Hf3Ru6In2Ga (Immm) was studied in hybrid DFT (HSE06), where its cell volume per atom equals 16.0 Å³ per atom.

BaLaAg2Sn2 (P-3m1) was studied in MACE-MPA-0 (machine-learned potential), where its cell volume per atom equals 29.6 Å³ per atom.

Within DFT (r2SCAN), Hf2NbTiN4 (Pmm2) is found to have a cell volume per atom of 10.9 Å³ per atom.

HfGe2 (Cmcm) (+2% uniaxial strain along [001]) was studied in DFT-PBEsol, where its cell volume per atom equals 17.5 Å³ per atom. In experiments on unstrained HfGe2 (Cmcm), the volume is 18.03 Å³/atom (diffraction).

Within hybrid DFT (HSE06), ScSnTe (P4/nmm) ((001) in-plane biaxial strain of -1%) is found to have a cell volume per atom of 24.7 Å³ per atom.

ZrNbAs (I4/mmm) ((001) in-plane biaxial strain of +0.8%) was studied in HISS, where its cell volume per atom equals 18.3 Å³ per atom.

Within r2SCAN+D4, Ca4Cu4SbAs3 (I4mm) (pressure: 10 GPa) is found to have a cell volume per atom of 17.9 Å³ per atom.

Within DFT-PBEsol, Cd2HgSSe2 (P3m1) is found to have a cell volume per atom of 27.2 Å³ per atom.

Sb4AlN5 (R3m) was studied in hybrid DFT (HSE06), where its cell volume per atom equals 19.7 Å³ per atom.

Sn3Si2 (R-3m) was studied in hybrid DFT (HSE06), where its cell volume per atom equals 28.6 Å³ per atom.

Within mBEEF, Pt5In (P-62m) ((0001) in-plane biaxial strain of -0.8%) is found to have a cell volume per atom of 15.3 Å³ per atom.

Within rigid-ion Morse (force field), B3 CaO is found to have a cell volume per atom of 18.6 Å³ per atom. Experiment gives CaO (Fm-3m) a volume of 13.92 Å³/atom (300 K, diffraction).

LiTiRhPb (F-43m) ([001] axis strained uniaxially by -0.5%) was studied in DFT-PBEsol, where its cell volume per atom equals 15.7 Å³ per atom.

Within DFT-PBEsol, NbW4Mo (P-1) is found to have a cell volume per atom of 15.9 Å³ per atom.

Within DFT-PBEsol, VW (Cmmm) is found to have a cell volume per atom of 14.4 Å³ per atom.

Sr2ZnPbTe4 (P2/m) was studied in PET-OMAD-S (machine-learned potential), where its cell volume per atom equals 32.2 Å³ per atom.

Within r2SCAN+SOC, TaAl4 (R-3m) is found to have a cell volume per atom of 16.6 Å³ per atom.

Within r2SCAN+rVV10+SOC, Ga4Al2AsSb5 (P3m1) is found to have a cell volume per atom of 27.7 Å³ per atom.

Lu2PtPd (Fm-3m) was studied in PET-OMAD-S (machine-learned potential), where its cell volume per atom equals 19.4 Å³ per atom.

V3Mo3Ge2Si (P-62m) was studied in SevenNet-0 (machine-learned potential), where its cell volume per atom equals 14.8 Å³ per atom.

Within SG4, Cd4HgS4Se (R3m) is found to have a cell volume per atom of 25.6 Å³ per atom.

Within hybrid DFT (HSE06), BeMg3Te4 (P-43m) is found to have a cell volume per atom of 30.5 Å³ per atom.

Within optPBE-vdW, Sn2TiS3Se3 (P3m1) is found to have a cell volume per atom of 24.6 Å³ per atom.

Within DFT-PBEsol, Ba2MgIn3 (Cm) (at 0.5 GPa) is found to have a cell volume per atom of 31.1 Å³ per atom.